DFT results

compound & symmetry & system & functional & result & expt. \\
\hline
triclinic CaGe2O5 & - & - & evGW0 & computed E_gap 5.80 eV & - \\
Mo2Ni3P & P6_3/mmc & - & r2SCAN & computed E_gap 0.00 eV & - \\
CaInGaAs2 & P-3m1 & - & PBE & net magnetization 0.00 μB per atom & - \\
Li3TbBi2 & P-3m1 & - & r2SCAN & mean atomic volume 22.7 Å^3/atom & volume = 22.48 Å³/atom (200 K, diffraction) \\
LaFeCoSi2 & I-4m2 & - & r2SCAN & mean atomic volume 16.4 Å^3/atom & - \\
Na2SiO3 & Cmc2_1 & - & DD-r2SCANH & computed E_gap 8.37 eV & - \\
Fe2CrO3F3 & P-3 & transition: Curie & r2SCAN+U fit to orders & Curie–Weiss temperature ΘCW from exchange parameters fitted to magnetic orderings -582 K & - \\
V2SiO4 & Fd-3m & - & PBE & E_f -2.17 eV per atom & - \\